{"formula": "KSrGeO3F", "sg": "P-6m2", "xc": "B3LYP", "computed smallest direct gap [eV]": 4.666}
{"formula": "zircon-type VScO4", "case": "-2.4% uniaxial strain along [001]", "xc": "HSE06", "computed smallest direct gap [eV]": 4.345, "median optical transition energy E_med [eV]": 8.653, "elastic strain energy [meV per atom]": 5.879, "σ (uniaxial, tension positive) [GPa]": -6.771, "experiment": "unstrained VScO4 (I41/amd): optical gap 3.49 eV (77 K, lowest band of the luminescence excitation spectrum)"}
{"formula": "Ti2HfSiO8", "sg": "Immm", "case": "on the lattice of HfSn2SiO8", "xc": "r2SCAN", "computed smallest direct gap [eV]": 2.171}
{"formula": "CaPbSn2O6", "sg": "Pmm2", "xc": "PBEsol", "computed smallest direct gap [eV]": 2.329}
{"formula": "CaAlCl5", "sg": "C2/c", "xc": "PBEsol", "computed smallest direct gap [eV]": 3.970}
{"formula": "CH4", "sg": "I-43m", "case": "at 1 GPa", "xc": "r2SCAN", "computed smallest direct gap [eV]": 8.599}
{"formula": "C8H26Al2N4", "sg": "P-1", "case": "at 3 GPa", "xc": "HSE06+D3(BJ)", "computed smallest direct gap [eV]": 5.258, "hole effective mass (harmonic mean over directions) [m_e]": 2.832}
{"formula": "BaNaTeF", "sg": "P4/nmm", "xc": "HSE06", "computed smallest direct gap [eV]": 3.464}
{"formula": "Ag2LiSbSe4", "sg": "P-42m", "xc": "HSE06", "computed smallest direct gap [eV]": 2.043, "hole effective mass (harmonic mean over directions) [m_e]": 0.921}
{"formula": "Ga6InP7", "sg": "R3", "xc": "HISS", "computed smallest direct gap [eV]": 2.931, "hole effective mass (harmonic mean over directions) [m_e]": 0.231}
{"formula": "YO2", "sg": "C2/m", "xc": "TPSS", "computed smallest direct gap [eV]": 4.111}
{"formula": "In2Ga2PSb3", "sg": "P-4m2", "xc": "r2SCANh", "computed smallest direct gap [eV]": 0.572}
{"formula": "NbTaLa2O8", "sg": "C2", "xc": "HSE06", "computed smallest direct gap [eV]": 5.502}
{"formula": "Ag3ClI2", "sg": "Imm2", "xc": "SCAN+rVV10", "computed smallest direct gap [eV]": 1.510}
{"formula": "Sn4SiCGe4", "sg": "P1", "xc": "HSE06", "computed smallest direct gap [eV]": 0.427}
{"formula": "Zn5MgS3Te3", "sg": "P3m1", "xc": "GLLB-SC", "computed smallest direct gap [eV]": 1.115}